Simulation summary

r2SCAN+rVV10 run on TiWTe4 (Cmm2) finished: atomic volume = 27 Å³/atom
r2SCAN+rVV10 run on AlMn4C2As (P-6m2), no spin finished: calculated energy gap = 0.0 eV
TASK run on C2H8N4O3 (P21/c) (remark: doubtful) finished: hole effective mass m_h* harmonically averaged over directions = 6.729 m0
rev-vdW-DF2 run on IBr3 (P-1), at 3 GPa (remark: doubtful) finished: electron effective mass m* = 0.22 m0
PBEsol run on MgCaRb2Sb2 (P-4m2) finished: electron effective mass m* = 0.16 m0
HSE06 run on Cu2NiIr (C2/m) finished: atomic volume = 12 Å³/atom
rMS-RPBEl run on AlAg2BaSe4 (I-42m) (remark: doubtful: it includes the strain energy of another functional's geometry) finished: E_f = -0.8 eV per atom
HISS+SOC run on HfZr5S6 (P-62m) finished: density of electronic states g(E) within roughly 0.4 eV on either side of the Fermi level = 0.238 states/eV per atom
LDA run on hexagonal Fe3Ge finished: density of electronic states g(E) within roughly 0.2 eV on either side of the Fermi level = 1.023 states/eV per atom, DOS spin polarization near E_F = -20.12 %, largest atomic spin magnetic moment = 1.951 μ_B; vs measured: ordered moment 2 μB (hexagonal kagome, Mn3Sn type, for Fe)
OFR2 run on ordered In2Se0.5S0.5 (R-3m), at 4 GPa finished: density of electronic states g(E) within roughly 0.4 eV on either side of the Fermi level = 0.347 states/eV per atom
MS2 run on HgSnPb2S4 (P2/m) finished: calculated energy gap = 0.0 eV
PBEsol run on strontium iron tungstate (Fm-3m), spins ferromagnetic (remark: doubtful) finished: magnetic moment per atom = 0.2 Bohr magnetons per atom
PBEsol run on Co3Pu (R-3m), +1.5% biaxial strain in the (0001) plane, other dimensions held (remark: doubtful) finished: density of electronic states g(E) within roughly 0.4 eV on either side of the Fermi level = 2.027 states/eV per atom, DOS spin polarization near E_F = 74.36 %, largest atomic spin magnetic moment = 4.611 μ_B, strain energy = 6.591 meV/atom, average in-plane normal stress (+ tensile, − compressive) = 5.066 GPa
PBEsol+D3(BJ)-ATM+SOC run on MoU2 (I4/mmm) finished: atomic volume = 18 Å³/atom
HSE06 run on V2Sc2O7 (C2/m), spins ferromagnetic finished: largest atomic spin magnetic moment = 1.100 μ_B
r2SCAN+D3(BJ) run on PbCa2Cl6 (P-31m), P-31m order with 33% unlike pairs finished: atomic volume = 29 Å³/atom